Computed values

When hP12-tungsten diboride is calculated with AM05, the bulk modulus is 342 GPa. Experimentally, WB2 (P63/mmc) has a bulk modulus of 349 GPa (powder, ultrasonic).

We ran HSEsol on AgTaO3 in R3c and found that its V/N is 11.8 Å^3/atom. Experimentally, AgTaO3 (R3c) has a volume of 12.10 Å³/atom (diffraction).